Formula & Symmetry & System & Functional & Remark & Average volume per atom [Å³ per atom] & expt. \\
\hline
GdZn$_{5}$ & P6/mmm & - & SevenNet-l3i5 (machine-learned potential) & - & 17.5 & volume = 17.63 Å³/atom (diffraction) \\
MgTiO3 & R-3 & R-3 order with 62% unlike pairs & HSE06 & - & 10.4 & - \\
Hf$_{2}$FeIr$_{3}$ & Cmmm & +1.5% uniaxial strain along [001] & SevenNet-l3i5 (machine-learned potential) & - & 16.2 & - \\
Cu4SiGeTe6 & Cm & -2.4% biaxial strain in the (100) plane & MACE-MPA-0 (machine-learned potential) & - & 26.5 & - \\
CdI$_{3}$ & C2 & - & PET-OMAD-S (machine-learned potential) & - & 42.6 & - \\
VNi & R$\bar{3}$m & - & SevenNet-0 (machine-learned potential) & - & 12.0 & - \\
Ta$_{2}$W$_{3}$Al$_{2}$ & R$\bar{3}$m & - & LDA & - & 15.7 & - \\
MoPt$_{3}$ & Pm$\bar{3}$m & -1.5% biaxial strain in the (001) plane & MEAM (force field) & - & 14.7 & - \\
VCo$_{3}$Ni$_{2}$ & C2/m & - & PBEsol & doubtful & 10.5 & - \\
SnPbSi$_{4}$CGe$_{5}$ & R3 & +1.6% biaxial strain in the (0001) plane & PBEsol & - & 21.8 & - \\
X2 phase Y$_{2}$SiO$_{5}$ & - & +1% biaxial strain in the (010) plane & r²SCAN & - & 13.6 & unstrained Y2SiO5 (C2/c): volume = 13.32 Å³/atom (diffraction) \\
rhombohedral LaOF & R$\bar{3}$m & - & rVV10 & - & 16.3 & volume = 15.96 Å³/atom (diffraction) \\
In$_{2}$Ga$_{2}$Al$_{3}$P$_{7}$ & R3m & - & GFN1-xTB (tight binding) & - & 23.0 & - \\
MnCo4Pd & P2/m & - & SevenNet-0 (machine-learned potential) & - & 11.7 & - \\
Ne & Fm-3m & at 4.5 GPa & HSE06+D3 & doubtful: two programs disagree under rVV10 & 13.2 & - \\
BaSrMgH$_{6}$ & P3m1 & - & HSEsol & - & 12.7 & - \\